Crystal  Symmetry  experiment  Functional  Calculated energy gap [eV]
strontium cadmium tantalum oxide Sr3CdTa2O9  C2, monoclinic  -  HSE06 hybrid DFT  5.3
YAg2SbSe4  P2/m, monoclinic  -  HSE06 hybrid DFT  0.4
TiAl  I41/amd  TiAl (P4/mmm): band gap 0 eV (metallic, no gap)  r2SCAN meta-GGA  0.0
K3LiPu2O6  C2/m  -  HSE06 hybrid DFT  3.0
palladium chromium telluride PdCr3Te8  R-3m, rhombohedral  -  HSE06 hybrid DFT  0.0
SrMgBe2H8  P-3  -  HSE06 hybrid DFT  5.3
K3LaCl6  P21/c  -  HSE06 hybrid DFT  6.9
cesium niobium fluoride Cs2NbF6  Cmcm, orthorhombic  -  r2SCAN meta-GGA  0.8
thallium magnesium plutonium bromide TlMgPuBr6  P-31c, trigonal  -  r²SCAN+U  2.0
cadmium zinc telluride CdZn3Te4  P-43m, cubic  -  GW (G0W0@r²SCAN)  2.3
Fr2KMoCl6  Fm-3m  -  HSE06 hybrid DFT  3.7
Sr7CaMn3Ti5O24  Cm  -  HSE06 hybrid DFT  2.0
HgZn3S4  Pmn21  -  GW (G0W0@r²SCAN)  2.6
gadolinium copper silicide GdCuSi  P63/mmc, hexagonal  -  HSE06 hybrid DFT  0.0
BaAu3In4 intermetallic  P4/mmm, tetragonal  -  r2SCAN meta-GGA  0.0
cubic caesium cadmium chloride  Pm-3m, cubic  CsCdCl3 (P63/mmc): optical gap 4.75 eV (optical absorption)  HSE06 hybrid DFT  3.2